In experiments on CrLaOS2 (Pnma), the volume is 17.41 Å³/atom (diffraction). orthorhombic CrLaOS₂ (space group Pnma) was studied in DFT (r2SCAN), where its V/N equals 17.7 Å3/atom.
Within DFT-PBE, monoclinic MoSr₂O₅ (space group C2/m) is found to have a V/N of 18.1 Å3/atom.
Within DFT (r2SCAN), tetragonal AlDy₂Ge₂ (space group P4/mbm) (remark: 4f moments left out) is found to have a magnetic moment per atom of 0.00 Bohr magnetons per atom.
Cs6RbPdTe2 (space group P1) was studied in DFT-PBE, where its calculated smallest valence-to-conduction band separation at the same k-point equals 0.26 eV.
monoclinic Zn₂Sc₂C₅N₁₀ (space group C2/m) was studied in DFT-PBE, where its ρ equals 2.92 g/cm3, its signed distance to the hull of all other phases (positive above) equals 70 meV atom⁻¹ and its cohesive energy equals 5.77 eV/atom.
Within r²SCAN+U, tetragonal VTaSr₂O₆ (space group I4/m) is found to have a maximum local magnetic moment of 1.47 μB, a net magnetization of 0.00 T and an E(lowest non-FM order) − E(FM) of -32 meV per magnetic atom.
Within DFT (r2SCAN), tetragonal CrMnZnO₄ (space group P4₃) is found to have a signed distance to the hull of all other phases (positive above) of 23 meV atom⁻¹.
Within DFT-PBE, Y3Sc3NiTe2 (space group P-62m) is found to have a maximum local magnetic moment of 0.05 μB, a net magnetization of 0.03 T and a magnitude of the spin polarisation P at the Fermi energy of 7 %.
Within DFT (r2SCAN), SrZrF6 (space group P42/m) is found to have a ρ of 4.01 g/cm3, a signed distance to the hull of all other phases (positive above) of 45 meV atom⁻¹ and a cohesive energy of 5.71 eV/atom.
orthorhombic VHPO₄ (space group Cmcm) was studied in r²SCAN+U, where its formation energy from the elements equals -2.05 eV/atom.
Within hybrid DFT (HSE06), tetragonal CdAg₂O₄ (space group I4₁/a) is found to have a calculated energy gap of 2.15 eV.
Within DFT (r2SCAN), orthorhombic Ga₂Ni₃Mg₅ (space group Cmcm) (without spin polarization) is found to have a V/N of 16.6 Å3/atom.
triclinic Al₂KS₂I₃ (space group P1̄) (without spin polarization) was studied in DFT-PBE, where its calculated energy gap equals 3.44 eV.
hexagonal TaLa₃As₅ (space group P6₃/mcm) was studied in DFT (r2SCAN), where its ρ equals 7.65 g/cm3, its signed distance to the hull of all other phases (positive above) equals 65 meV atom⁻¹, its cohesive energy equals 5.13 eV/atom and its electronic DOS g(EF) equals 0.17 per eV per atom.
rhombohedral AlMgEuO₄ (space group R3m) was studied in DFT (r2SCAN), where its V/N equals 12.2 Å3/atom.
Within r²SCAN+U, CsCrBr2Cl (space group Cc) is found to have a formation energy from the elements of -1.55 eV/atom.